Calculated properties

Crystal  Space group  System  Method  Volume [Å³ per atom]  observed
Ta4SiTe4  P4/mcc  -  r²SCAN+rVV10  29.6  Ta4SiTe4 (Pbam): volume 25.67 Å³/atom (diffraction)
Na2ZrS3  C2/m  -  DFT (r2SCAN)  21.0  -
KNaSn4  F-43m  -  DFT (r2SCAN)  30.1  -
SrB2S4  R3c  -  DFT (r2SCAN)  22.3  SrB2S4 (R-3): volume 21.93 Å³/atom (diffraction)
WO2Cl2·H2O  Pmn2_1  -  DFT (r2SCAN)  15.6  -
Na2SO4  C2  -  DFT (r2SCAN)  13.6  Na2SO4 (Cmcm): volume 12.57 Å³/atom (diffraction)
BaTeO3  R3m  -  DFT (r2SCAN)  18.5  BaTeO3 (P21/m): volume 18.76 Å³/atom (diffraction)
LaAl3S6  R3  -  DFT (r2SCAN)  22.4  -
RbAcMo2O8  I-4  -  DFT (r2SCAN)  16.1  -
Ge2P2S6  P3  -  r²SCAN+D4  22.8  -
SbSeBr  Pnma  -  r²SCAN+rVV10  28.9  -
pyroxene CaZnGe2O6  -  -  DFT (r2SCAN)  11.9  volume 12.01 Å³/atom (298 K, diffraction)
BiSe2  C2/m  -  r²SCAN+rVV10  29.0  -
Cr4ZnB4  Immm  -  DFT (r2SCAN)  9.1  -
WOSBr6  P1  -  r²SCAN+rVV10  27.2  -
Zr4HI5  C2/m  -  optB86b-vdW  27.2  -
Li2SnO2  C2/c  -  r²SCAN+rVV10  12.0  -
TaAs  I4_1md  -  DFT (r2SCAN)  17.3  -
Ni8Bi8SI  P4  -  r²SCAN+rVV10  22.2  volume 22.27 Å³/atom (293 K, diffraction)
KLaCd2O4  P-3m1  -  DFT (r2SCAN)  17.4  -
Rb2UO4  I4/mmm  -  DFT (r2SCAN)  18.9  -
CaZn3O4  Pm  -  DFT (r2SCAN)  13.0  -
NiCuZn  I4mm  -  DFT (r2SCAN)  11.6  -
Na2CdSiO4  I-42m  -  DFT (r2SCAN)  13.5  -
KTa2Nb2O6  P4/mmm  -  DFT (r2SCAN)  12.8  -
scheelite-type RbIO4  -  -  DFT (r2SCAN)  19.1  volume 19.04 Å³/atom (diffraction)
hexagonal GaTe  P63/mmc  -  r²SCAN+rVV10  30.6  GaTe (C2/m): volume 29.94 Å³/atom (diffraction)
K2TlAsS3  P2_13  -  DFT-PBEsol  28.5  -
YRh2Zn3  Pma2  -  DFT (r2SCAN)  16.5  -
Ge2SiO4(BO3)  P2  -  r²SCAN+rVV10  15.0  -
Li2SeCl6  P-31m  -  r²SCAN+rVV10  20.6  -
IrBe2B2  I4/mmm  no spin  DFT (r2SCAN)  8.4  -